KBePO4 (Pna21): theory against experiment

Volume
- calculated, r2SCAN0: 12.32 Å³/atom
- calculated, r2SCAN+rVV10: 12.28 Å³/atom
- calculated, r²SCAN: 12.49 Å³/atom
- lab: 12.51 Å³/atom (diffraction)